First-principles data

Formula & Symmetry & Case & lab value & Method & Remark & Calculated bandgap [eV] \\
\hline
LaZrFe4Si4 & C2/m & - & - & WC & - & 0.00 \\
CrTiNbN3 & P3m1 & - & - & WC & - & 0.00 \\
rhombohedral AsSb & R3m, #160 & +3% shear deformation between [11$\bar{2}$0] and [0001] & unstrained AsSb (R3m): band gap 0 eV (metallic, no gap) & DFT (r2SCAN) & - & 0.00 \\
Cs3LaBr6 & Fm-3m & on the lattice of Cs3YBr6 & - & DFT (PBEsol) & - & 4.16 \\
BaNi2As2 & C2/m & +2% biaxial strain in the (001) plane & unstrained BaNi2As2 (C2/m): band gap 0 eV (a metal, no gap) & DFT (PBE) & - & 0.00 \\
trigonal S$_2$SeZn$_3$ & P3m1, #156 & - & - & HSE06@PBE & - & 2.64 \\
tetragonal Co$_3$Pt$_2$Si$_{10}$ & I4/mmm, #139 & - & - & SCAN & - & 0.00 \\
hexagonal AgAsBa & P6$_3$/mmc, #194 & biaxially strained by +3% in the (10$\bar{1}$0) plane & - & DFT (r2SCAN) & doubtful: the gap is so narrow that the bands may be crossed or inverted & 0.06 \\
wurtzite AlN & P6$_3$mc, #186 & biaxially strained by +1.5% in the (0001) plane & unstrained AlN (P63mc): band gap 6.28 eV & WC & - & 3.68 \\
Ga3PAs2 & P3m1 & +0.5% biaxial strain in the (0001) plane & - & DFT (PBE) & - & 0.48 \\
rhombohedral Ag$_2$GeLi$_4$Zn & R3m, #160 & - & - & DFT (r2SCAN) & - & 0.00 \\
trigonal AlCaCuSb$_2$ & P3m1, #156 & biaxially strained by +0.75% in the (0001) plane & - & AM05 & - & 0.00 \\
orthorhombic GeHf$_2$O$_8$Zr & Pmm2, #25 & - & - & DFT (PBE) & - & 1.03 \\
hexagonal CaGeHgSe$_3$ & P$\bar{6}$, #174 & - & - & DFT (PBEsol) & - & 0.46 \\
monoclinic N$_4$NbO$_4$Ta$_3$ & Cm, #8 & biaxially strained by +1% in the (001) plane & - & HSE06@PBE & - & 3.37 \\
monoclinic Nb$_2$O$_8$TiW & Cm, #8 & - & - & HSE06+D3(BJ)-ATM & - & 0.00 \\
GeSb2Te4 & - & sheet & - & HSE06@PBE & - & 0.99 \\
monoclinic Hf$_2$N$_5$NbTi$_2$ & Cm, #8 & - & - & DFT (PBEsol) & - & 0.00 \\
wurtzite BeO & P6$_3$mc, #186 & +2.4% biaxial strain parallel to (10$\bar{1}$0), zero out-of-plane strain & unstrained BeO (wurtzite, P63mc): band gap 10.6 eV & GW (G0W0 from LDA) & - & 10.04 \\
orthorhombic ordered W$_{0.5}$Mo$_{0.5}$ & Cmmm, #65 & +1.5% shear deformation between [100] and [001] & - & rev-vdW-DF2 & - & 0.00 \\
trigonal Si$_5$Sn$_7$ & P3m1, #156 & - & - & revPBE & - & 0.00 \\
zinc-blende CdS & - & - & band gap 2.5 eV (cubic, 298 K) & MS2 & - & 1.45 \\
B1 ClLi & - & - & band gap 9.5 eV (NaCl structure, approximate value) & PBE0 & - & 8.72 \\
trigonal F$_6$TiTl$_2$ & P$\bar{3}$m1, #164 & lattice parameters set to Cs$_2$TiF$_6$ values & - & DFT (PBE) & - & 4.30 \\